DFT results

Compound; Space group; Case; Method; Result; experiment
Ac2 O3(013); Pnma; -; r²SCAN; surface energy γ 0.81 J/m2; -
Nb1 O1 Ti2; P2_1; spin-orbit: if heavy; isotropic Eliashberg theory in r²SCAN; superconducting critical temperature Tc from the isotropic Eliashberg equations 0.6 K; -
Al1 As4 Ga1 Ge1 Hg1; Pc; -; r²SCAN; "G-modulus 38 GPa; E-modulus 97 GPa"; -
Ac1 Sb2 Te2 Y1; P4mm; -; r²SCAN+rVV10; calculated band-gap energy 0.00 eV; -
Cd1 Ge1 K2 S2 Se1 Te1; Cm; -; r²SCANh; net magnetic moment μ 0.00 Bohr magnetons per atom; -
Cl1 In1 S4 Sb2; C2/m; -; r²SCAN+rVV10; net magnetic moment μ 0.00 Bohr magnetons per atom; -
Mg1 O3 Zn2; Cmc2_1; -; HSE06+D3; "calculated minimum direct band gap 3.50 eV; ρ_calc 4.84 g/cm³; signed distance to the hull of all other phases (positive above) 52 meV atom⁻¹"; Mg1 O3 Zn2 (alloy, P63mc): band gap = 3.99 eV (film, optical transmission)
Au1 In3 Li2 Pd2 Ti3; Imm2; -; HSEsol; formation energy -0.51 eV/atom; -
Ba6 Mn5 O13; C2; -; r²SCAN; calculated band-gap energy 1.34 eV; -
NaSc3O3N; Pm-3m; -; r²SCAN; incompressibility 184 GPa; -
Sb2 Sc3 Te1; Cmcm; -; r²SCAN; calculated band-gap energy 0.00 eV; -
Ag4 Ga1 Pt2; I4/mmm; -; r²SCAN; "ρ_calc 13.05 g/cm³; signed distance to the hull of all other phases (positive above) -1 meV atom⁻¹; cohesive energy 3.91 eV/atom; density of states at the Fermi level 0.23 per eV per atom"; -